Calculated properties

Compound & Space group & System & Functional & Remark & Result & experiment \\
\hline
InCrO2 & R-3m & +1.5% biaxial strain in the (11-20) plane & DFT-r2SCAN & - & c 19.79 Å; ρ 6.378 g/cm^3; mean nearest-neighbour distance 2.076 Å; shortest bond length from In to its first coordination sphere 2.289 Å; longest In bond length in the first coordination shell 2.289 Å; lattice strain perpendicular to the (11-20) planes -0.793 % & - \\
trigonal BiCaAsO$_{6}$ & P312 & +0.5% biaxial strain parallel to (11-20) & DFT-r2SCAN & - & c 5.052 Å; ρ 5.878 g/cm^3; mean nearest-neighbour distance 1.940 Å; shortest bond length from Ca to its first coordination sphere 2.405 Å; longest Ca bond length in the first coordination shell 2.415 Å; lattice strain perpendicular to the (11-20) planes -0.363 % & - \\
rhombohedral Sc$_{2}$SbAsO$_{6}$ & R3m & -1.6% biaxial strain parallel to (10-10) & DFT-HSE06 & - & c 14.93 Å; ρ 4.404 g/cm^3; mean nearest-neighbour distance 1.921 Å; shortest bond length from Sb to its first coordination sphere 1.987 Å; longest Sb bond length in the first coordination shell 1.987 Å; lattice strain perpendicular to the (10-10) planes 1.324 % & - \\
orthorhombic CSe$_{2}$ & Cmce & under 4.5 GPa pressure & HSE06+D3 & - & c 8.712 Å; ρ 4.207 g/cm^3; mean nearest-neighbour distance 1.685 Å; shortest bond length from C to its first coordination sphere 1.685 Å; longest C bond length in the first coordination shell 1.685 Å; ΔV/V$_{0}$ -32.39 % & - \\
tetragonal Mn$_{2}$La$_{2}$O$_{3}$Te$_{2}$ & I4/mmm & -0.8% biaxial strain parallel to (100) & DFT-HSE06 & - & c 20.61 Å; ρ 6.396 g/cm^3; mean nearest-neighbour distance 2.410 Å; shortest bond length from La to its first coordination sphere 2.380 Å; longest La bond length in the first coordination shell 2.401 Å; lattice strain perpendicular to the (100) planes 0.588 % & - \\
tetragonal BeMgGe$_{2}$P$_{4}$ & I-4 & +2% biaxial strain parallel to (110) & DFT-HSE06 & - & c 10.92 Å; ρ 3.105 g/cm^3; mean nearest-neighbour distance 2.296 Å; shortest bond length from P to its first coordination sphere 2.219 Å; longest P bond length in the first coordination shell 2.504 Å; lattice strain perpendicular to the (110) planes -1.103 % & - \\
CaCuF6 & R-3 & -0.8% biaxial strain in the (0001) plane & DFT-r2SCAN & - & c 14.28 Å; ρ 3.540 g/cm^3; mean nearest-neighbour distance 1.875 Å; shortest bond length from Cu to its first coordination sphere 1.817 Å; longest Cu bond length in the first coordination shell 1.817 Å; lattice strain perpendicular to the (0001) planes 0.577 % & - \\
tetragonal BiY$_{2}$O$_{2}$ & I4/mmm & +2.4% biaxial strain parallel to (100) & DFT-r2SCAN & - & c 13.81 Å; ρ 6.703 g/cm^3; mean nearest-neighbour distance 2.492 Å; shortest bond length from Y to its first coordination sphere 2.214 Å; longest Y bond length in the first coordination shell 2.253 Å; lattice strain perpendicular to the (100) planes -2.007 % & unstrained BiY2O2 (ThCr2Si2 type, I4/mmm): a = 3.872, c = 13.235 Å (polycrystal, nominal O content x = 1.4, reductive, powder XRD Rietveld) \\
rhombohedral CuHgBa$_{2}$ & R3m & - & DFT-r2SCAN & doubtful & c 25.46 Å & - \\
trigonal Nb$_{4}$S$_{3}$Se$_{5}$ & P3m1 & uniaxial [1-100] strain of -2.4% & r²SCAN+D3(BJ) & doubtful: two programs disagree under rVV10 & c 25.38 Å & - \\
tetragonal SnAuCu & P4$_{2}$/mmc & - & DFT-r2SCAN & doubtful: two programs disagree under PBEsol & c 6.538 Å & - \\
tetragonal Pb$_{2}$CsF$_{5}$ & I4/mmm & uniaxial [100] strain of +0.8% & DFT-r2SCAN & - & c 13.83 Å; ρ 6.863 g/cm^3; mean nearest-neighbour distance 2.451 Å; shortest bond length from Pb to its first coordination sphere 2.316 Å; longest Pb bond length in the first coordination shell 2.412 Å; average strain perpendicular to the loading direction -0.234 % & - \\
Sn7Ge & I-42m & - & DFT-PBEsol & doubtful: the k-mesh, or the interpolation on it, may be too coarse & c 6.305 Å & - \\
tetragonal VZnAgO$_{4}$ & I-4 & +0.8% biaxial strain parallel to (100) & DFT-HSE06 & - & c 8.250 Å; ρ 4.336 g/cm^3; mean nearest-neighbour distance 1.838 Å; shortest bond length from Ag to its first coordination sphere 2.399 Å; longest Ag bond length in the first coordination shell 2.404 Å; lattice strain perpendicular to the (100) planes -0.908 % & - \\
hcp Rb & P6$_{3}$/mmc & - & DFT-r2SCAN & doubtful & c 8.389 Å & - \\
tetragonal Cu$_{2}$PdFe & P4mm & uniaxial [100] strain of +2% & DFT-r2SCAN & - & c 6.924 Å; ρ 9.475 g/cm^3; mean nearest-neighbour distance 2.541 Å; shortest bond length from Fe to its first coordination sphere 2.557 Å; longest Fe bond length in the first coordination shell 2.730 Å; average strain perpendicular to the loading direction -0.752 % & - \\
rhombohedral GaOsSr$_{2}$ & R3m & - & DFT-r2SCAN & doubtful: two programs disagree under PBEsol & c 25.03 Å & - \\
trigonal AlYN$_{2}$ & P3m1 & -1% biaxial strain parallel to (10-10) & DFT-r2SCAN & - & c 5.427 Å; ρ 4.235 g/cm^3; mean nearest-neighbour distance 1.969 Å; shortest bond length from Y to its first coordination sphere 2.143 Å; longest Y bond length in the first coordination shell 2.333 Å; lattice strain perpendicular to the (10-10) planes 1.048 % & - \\
hexagonal TiS & P6$_{3}$/mmc & -2.4% biaxial strain parallel to (10-10) & DFT-r2SCAN & - & c 6.262 Å; ρ 4.584 g/cm^3; mean nearest-neighbour distance 2.445 Å; shortest bond length from S to its first coordination sphere 2.445 Å; longest S bond length in the first coordination shell 2.467 Å; lattice strain perpendicular to the (10-10) planes 2.494 % & unstrained TiS (P63/mmc): a = 3.299, c = 6.38 Å (diffraction), density = 4.57 g/cm³ (x-ray) \\
hexagonal KIF$_{2}$ & P6$_{3}$/mmc & -1.5% biaxial strain parallel to (10-10) & DFT-HSE06 & - & c 12.43 Å; ρ 3.220 g/cm^3; mean nearest-neighbour distance 2.257 Å; shortest bond length from K to its first coordination sphere 2.734 Å; longest K bond length in the first coordination shell 2.767 Å; lattice strain perpendicular to the (10-10) planes 1.420 % & - \\
monoclinic N$_{3}$SO$_{2}$F & Cc & under 0.5 GPa pressure & r²SCAN+D3(BJ) & - & c 4.888 Å; ρ 2.214 g/cm^3; mean nearest-neighbour distance 1.327 Å; shortest bond length from O to its first coordination sphere 1.414 Å; longest O bond length in the first coordination shell 1.418 Å & N3SO2F (Cc): a = 7.002, b = 13.512, c = 5.017 Å (150 K, X-ray diffraction, on the paper's own axes) \\
hexagonal MoN & P6$_{3}$/mmc & -2.4% biaxial strain parallel to (10-10) & DFT-r2SCAN & - & c 11.12 Å; ρ 9.428 g/cm^3; mean nearest-neighbour distance 2.126 Å; shortest bond length from Mo to its first coordination sphere 2.109 Å; longest Mo bond length in the first coordination shell 2.186 Å; lattice strain perpendicular to the (10-10) planes 1.787 % & unstrained MoN (hexagonal): density = 9.18 g/cm³ (theoretical (full) density) \\
tetragonal PdK$_{2}$Cl$_{4}$ & P4/mmm & - & DFT-PBEsol & doubtful & c 4.061 Å & a = 7.05, c = 4.11 Å (H1_5 type) \\
rhombohedral Cu$_{3}$Ba & R-3m & - & DFT-r2SCAN & doubtful: two programs disagree under PBEsol & c 16.46 Å & - \\